First-principles data

r2SCAN predicts that Zr3CdN (#221) has a volume of 18.2 Å³/atom.
HSE06+D3 gives In7GaAs8 (#115) a volume of 26.6 Å³/atom.
r²SCAN+rVV10 predicts that Sr3AlSb3 (#64) has a volume of 34.1 Å³/atom.
r2SCAN predicts that Rb3Au3In (#12) has a volume of 33.3 Å³/atom.
r²SCANh gives AsTe (#225) a volume of 25.4 Å³/atom.
r2SCAN predicts that Sr4GeN4 (P21/c) has a volume of 18.3 Å³/atom.
r2SCAN gives Y5ZrNbO12 (P1) a volume of 13.2 Å³/atom.
HSE06 gives disodium tin trioxide (#12) a volume of 12.1 Å³/atom.
As measured, MnS (Fm-3m) has a volume of 17.82 Å³/atom (diffraction). r²SCAN+U+rVV10 predicts that alpha-MnS (Fm-3m) has a volume of 17.6 Å³/atom.
r²SCAN+rVV10 predicts that Cs2SeS (#44) has a volume of 44.4 Å³/atom.
r2SCAN gives Bi16CrTi15O56 (#2) a volume of 12.8 Å³/atom.
r²SCANh predicts that Mg16In7AlP8N32 (#8) has a volume of 11.7 Å³/atom.
r²SCAN+rVV10 gives TiS5 (#63) a volume of 20.3 Å³/atom.
HSEsol predicts that hexagonal YGaO3 (#185) has a volume of 12.0 Å³/atom.
r2SCAN gives LiCeO2 (#14) a volume of 12.6 Å³/atom.
r2SCAN predicts that Be35Sn(CN2)36 (#121) has a volume of 9.7 Å³/atom.
Experimentally, Sr2CuO3 (Immm) has a volume of 14.54 Å³/atom (diffraction). r2SCAN predicts that distrontium copper trioxide (#71) has a volume of 14.5 Å³/atom.
r2SCAN gives Zr2NiAs (#11) a volume of 17.6 Å³/atom.
r2SCAN gives Zr2Te (#194) a volume of 24.6 Å³/atom.
Experiment gives YCo3 (R-3m) a volume of 14.77 Å³/atom (diffraction). r2SCAN predicts that YCo3 (#63) has a volume of 14.7 Å³/atom.
r2SCAN gives LiVF6 (C2/m) a volume of 12.7 Å³/atom.
r2SCAN gives CaAgBi (#194) a volume of 27.3 Å³/atom.
PBE0 predicts that scandium digermanate (#227) has a volume of 10.0 Å³/atom.
r2SCAN predicts that MgAg5 (#189) has a volume of 17.4 Å³/atom.
r²SCAN+U predicts that Mg2MnWO6 (#146) has a volume of 10.9 Å³/atom.
Experiment gives Pr2O3 (P321) a volume of 15.40 Å³/atom (diffraction). r2SCAN gives A-type dipraseodymium trioxide (#164) a volume of 16.0 Å³/atom.
r2SCAN predicts that Sr3MoO6 (R-3) has a volume of 15.9 Å³/atom.
r2SCAN gives SrZnIn3 (I4mm) a volume of 25.9 Å³/atom.
PBEsol predicts that La2NiSb2 (#194) has a volume of 27.0 Å³/atom.
r²SCANh predicts that Ba8CdSn7O16 (Cm) has a volume of 20.2 Å³/atom.
As measured, FeAl (Pm-3m) has a volume of 12.32 Å³/atom (diffraction). r2SCAN predicts that iron monoaluminide (#123) has a volume of 12.6 Å³/atom.
r2SCAN predicts that Mn5Co3 (#229) has a volume of 12.2 Å³/atom.